Computed values

Within SevenNet-l3i5 (machine-learned potential), Na2Ag2GeSn (No. 187) is found to have an E_f of -0.06 eV atom⁻¹. Within PBEsol, CoPd4In3 (No. 10) (biaxially strained by +0.8% in the (001) plane) is found to have a calculated bandgap of 0.00 eV. Within PBEsol, Zn2MoO4 (No. 15) (under uniaxial strain of +1.2% in the [010] direction) (remark: doubtful) is found to have an effective mass of electrons of 0.45 mₑ. Within HSE06, CdHg4SeTe4 (Imm2) (-2% biaxial strain in the (001) plane) is found to have a total energy per atom referenced to zero strain of 3.789 meV atom⁻¹ and a half-trace of the in-plane stress tensor (compression negative) of -0.906 GPa. Mg3Pt2Cd2 (No. 166) (in the Mg3Pt2In2 lattice) was studied in rSCAN, where its calculated bandgap equals 0.00 eV. PtS (No. 84) ([100], [001] shear strain component = +0.75%) was studied in sX-LDA, where its calculated minimum direct energy gap equals 1.294 eV. Experiment gives PtS (tetragonal, B17, P42/mmc) a band gap of 0.64 eV (polycrystal, thermal gap, p-type). orthorhombic MnAl6 (under uniaxial strain of -2.25% in the [001] direction) was studied in HSE06, where its mean density of states in a window of roughly ±0.4 eV centred on E_F equals 0.217 states/eV per atom, its total energy per atom referenced to zero strain equals 3.857 meV atom⁻¹ and its uniaxial normal stress (compression negative) equals -3.819 GPa. Sr6IrO (No. 162) (under uniaxial strain of +1.6% in the [0001] direction) was studied in r2SCAN, where its average Poisson strain equals -0.259 %. Within PBEsol, Sb4Te4Se3S (No. 1) (under uniaxial strain of -2% in the [010] direction) is found to have a total energy per atom referenced to zero strain of 1.274 meV atom⁻¹ and a uniaxial normal stress (compression negative) of -0.691 GPa. Within HSE06, beta-USi2 (remark: doubtful) is found to have an atomic volume of 18.3 Å^3/atom. Measurements on USi2 (P6/mmm) find a volume of 20.08 Å³/atom (diffraction). Within r2SCAN, Sc4NiPt2Cu (No. 166) is found to have an E_f of -0.89 eV atom⁻¹. Within HSE06, LaNi2Ge (No. 63) (+1.6% (001) biaxial strain, out-of-plane dimension fixed) is found to have a mean density of states in a window of roughly ±0.2 eV centred on E_F of 0.533 states/eV per atom. CaAuP (P-6m2) was studied in PET-OMat-S (machine-learned potential), where its frequency of the lowest Γ-point optical mode (negative values denote imaginary frequencies) equals 45.29 1/cm. Ni8Ag (No. 139) was studied in mBEEF (remark: doubtful: the run may have ended in a false, metastable or unconverged electronic or spin state), where its mean density of states in a window of roughly ±0.2 eV centred on E_F equals 0.741 states/eV per atom, its DOS spin polarization near E_F equals -61.71 % and its maximum spin magnetic moment on a single atom equals 0.822 μB. Within HSE06+D3(BJ), C4H12AgN2O6 (No. 15) is found to have an E_f of -0.59 eV atom⁻¹. CuInSe2 (No. 12) (P2/m-ordered, unlike-pair fraction 50%) was studied in RPA@r2SCAN (remark: doubtful: it includes the strain energy of another functional's geometry), where its E − E(R-3m ordering) equals 8.458 meV atom⁻¹. CdHgOTe (No. 81) (biaxially strained by -1.5% in the (001) plane) was studied in MACE-MPA-0+D3(BJ) (machine-learned potential), where its total energy per atom referenced to zero strain equals 0.447 meV atom⁻¹ and its half-trace of the in-plane stress tensor (compression negative) equals -0.209 GPa. Within PBEsol, B2 FeAl ([001], [110] shear strain component = +3%) is found to have a mean density of states in a window of roughly ±0.2 eV centred on E_F of 1.107 states/eV per atom, a Fermi-surface average of v_F of 3.133 10⁵ m/s, a DOS spin polarization near E_F of -72.46 %, a maximum spin magnetic moment on a single atom of 0.705 μB, a total energy per atom referenced to zero strain of 4.850 meV atom⁻¹ and a shear component of the stress tensor of 4.537 GPa. As measured, unstrained FeAl (Pm-3m) has an ordered moment of 0 μB (for Fe). Within r2SCAN, Ni4Cu3Zn (I4/mmm) (-1.6% biaxial strain in the (100) plane) is found to have a c of 11.04 Å, a mass density of 9.391 g/cm3, a ⟨d_NN⟩ of 2.389 Å, a shortest Ni–neighbor distance in the first coordination shell of 2.381 Å, a longest Ni–neighbour distance in the first coordination sphere of 2.444 Å and a strain component in the direction normal to (100) of 1.083 %. HfMnIr2 (No. 225) was studied in PBEsol+SOC, where its magnetic moment equals 1.21 μ_B/atom. RuAl2 (No. 139) (+1% uniaxial deformation along [001], cell otherwise fixed) was studied in r2SCAN, where its total energy per atom referenced to zero strain equals 1.172 meV atom⁻¹ and its uniaxial normal stress (compression negative) equals 2.871 GPa. Within vdW-DF-cx, La5Ag4Cd (P4/mmm) (+1% biaxial strain in the (001) plane) is found to have a mean density of states in a window of roughly ±0.2 eV centred on E_F of 1.152 states/eV per atom. CuSnSb (No. 216) was studied in vdW-DF-cx (remark: without LO-TO splitting), where its highest optical phonon frequency at Γ equals 118 1/cm. CdCu3O4 (No. 223) was studied in r2SCAN, where its 589 nm reflectivity equals 25.12 %, its real refractive index (589 nm) equals 1.772, its imaginary refractive index (589 nm) equals 1.335, its real refractive index (193 nm) equals 1.378 and its imaginary refractive index (193 nm) equals 1.463.